Computed values

ZrTiS6 in Pm, (10-3) face | r2SCAN+rVV10 | surface energy: 0.35 J/m²
Tb6RhCd5 in Immm, (110) face | DFT-r2SCAN (remark: perhaps lowered by a distortion) | surface energy: 1.06 J/m²
Zn4TeSe2S in R3m | DFT-HSE06 | computed band gap: 1.33 eV
Mg2GeO4 in Cmc21 | r2SCAN0 | static permittivity: 16.6
In2SnSe in I-42d | DFT-HSE06 | free path beyond which half of the heat is carried at 300 K by the Boltzmann equation in HSE06: 86.9 nm | share of the heat-carrying phonons' scattering that is by four-phonon collisions at 300 K by the Boltzmann equation in HSE06: 15.0 %
SmCuAl in P-62m | DFT-r2SCAN | bulk modulus: 81 GPa
Ti2VO4 in C2/c | r2SCAN+U | shear modulus: 53 GPa | Young's modulus: 144 GPa
CaSnO3 in R-3 | Boltzmann equation in the hybrid HSE06 | share of the lattice thermal conductivity that is tunnelling between modes at 300 K by the Boltzmann equation in HSE06: 2.40 % | ratio of the best direction's lattice thermal conductivity to the worst's at 300 K by the Boltzmann equation in HSE06: 1.46 | lattice thermal conductivity in its worst direction at 300 K by the Boltzmann equation in HSE06: 9.13 W/(m K) | mean width of the phonons, as a share of their frequency, in HSE06 at 300 K: 1.5 % | mean lattice thermal conductivity in HSE06 at 300 K: 11.92 W/(m K) [measured: CaSnO3 (Pnma): thermal conductivity = 0.03 W/(cm K) (ceramic, 337.4 K, sample density 5.08 g/cm3, water absorption 0.57%, longitudinal heat flow)]
AgUF6 in P42/m | r2SCAN+U | net moment: 0.00 μB per atom
Cu3AlSe4 in I-42m | DFT-r2SCAN | energy of formation: -0.48 eV per atom
Sc2Si2O7 in P21/c | Boltzmann equation in r2SCAN | share of the lattice thermal conductivity that is tunnelling between modes at 300 K by the Boltzmann equation in r2SCAN: 6.22 % | ratio of the best direction's lattice thermal conductivity to the worst's at 300 K by the Boltzmann equation in r2SCAN: 1.19 | lattice thermal conductivity in its worst direction at 300 K by the Boltzmann equation in r2SCAN: 7.46 W/(m K) | mean width of the phonons, as a share of their frequency, at 300 K by the Boltzmann equation in r2SCAN: 1.61 % | mean lattice thermal conductivity at 300 K by the Boltzmann equation in r2SCAN: 7.93 W/(m K) | mean lattice thermal conductivity in r2SCAN at 300 K in grains of 20 nm: 3.36 W/(m K) [measured: Sc2Si2O7 (C2/m): thermal conductivity = 9.3 W/(m K) (polycrystal, 295 K, steady-state thermoreflectance)]
ErCoC in P42/mmc, (001) face | DFT-r2SCAN | surface energy: 2.00 J/m²
Y6MoO12 in R-3 | r2SCAN, harmonic | top of the phonon spectrum by r2SCAN: 763 cm⁻¹ | lowest phonon among the waves that double the cell (negative if imaginary) by r2SCAN: 70 cm⁻¹ | ratio of the lowest phonon gap's upper edge to its lower (1 if there is no gap) by r2SCAN: 1.09 | harmonic heat capacity per volume at 298 K by r2SCAN: 2.427 MJ/(m³·K)
InSn2Br5 in I4/mcm | r2SCAN+rVV10 | volume: 30.4 Å³ per atom
CaHf4O9 in C2/m | DFT-r2SCAN | density: 8.72 g/cm³ | energy above competing phases: 120 meV/atom | cohesive energy: 7.42 eV/atom
Hf2Zr2AuC3 in P63/mmc | DFT-r2SCAN | density: 10.90 g/cm³ | energy above competing phases: 25 meV/atom | cohesive energy: 7.23 eV/atom | states at Fermi level: 0.46 per eV per atom
spiroffite (Mn2Te3O8) | DFT-r2SCAN | density: 5.06 g/cm³ | energy above competing phases: 25 meV/atom | cohesive energy: 4.17 eV/atom
Ba2Cu2ThS5 in C2/m | r2SCAN+rVV10 | volume: 23.6 Å³ per atom [measured: volume = 23.49 Å³/atom (100 K, diffraction)]
K2NaInF6 in Fm-3m, (210) face | DFT-r2SCAN | surface energy: 0.48 J/m²
Sc6IrO12 in R-3, temperature: 300, mass of: Ir, mass: 45.0 | Boltzmann equation in r2SCAN, with Ir's mass set to 45 | mean width of the phonons, as a share of their frequency, at 300 K by the Boltzmann equation in r2SCAN, with one element's mass changed: 2.13 % | share of the lattice thermal conductivity that is tunnelling between modes at 300 K by the Boltzmann equation in r2SCAN, with one element's mass changed: 12.43 % | share of the heat-carrying phonons' scattering that is by four-phonon collisions at 300 K by the Boltzmann equation in r2SCAN, with one element's mass changed: 15.9 % | free path beyond which half of the heat is carried at 300 K by the Boltzmann equation in r2SCAN, with one element's mass changed: 39.6 nm
Bi2Sn2Te5 in P-3m1 | a fit to the RPA's screening (on r2SCAN's bands) | inverse range of the screening: 1.14 Å⁻¹
Hf2Hg in I4/mmm, (107) face | r2SCAN+rVV10 | surface energy: 1.94 J/m²
GaAl3N4 in Pmn21 | DFT-r2SCAN | density: 4.03 g/cm³ | energy above competing phases: 2 meV/atom | cohesive energy: 5.48 eV/atom
tetragonal Ba2YTaO6, (121) face | DFT-r2SCAN | surface energy: 1.37 J/m²
LaIrGeO in P4/nmm | DFT-r2SCAN | energy of formation: -2.00 eV per atom
Sc2SeS2 in Immm | phonons at Γ and the response to a field (r2SCAN) | static permittivity, as AMSET was given it: 18.4 | polar phonon's effective energy: 43 meV
BaZr2O5 in C2/m, (001) face | DFT-r2SCAN | ionization potential: 4.21 eV
Sc3SbTe2 in Immm | DFT-r2SCAN | computed band gap: 0.00 eV
cubic Laves phase HfCr2 | r2SCAN+rVV10 | bulk modulus: 206 GPa
Cr6O11 in P-1, (010) face | DFT-r2SCAN | surface energy: 1.45 J/m²
Lu2TeO6 in P42/mnm | DFT-HSE06 | computed least direct gap: 4.61 eV
Zr3Ni6Al2 in Im-3m | DFT-r2SCAN | density: 7.25 g/cm³ | energy above competing phases: 14 meV/atom | cohesive energy: 5.32 eV/atom | states at Fermi level: 0.76 per eV per atom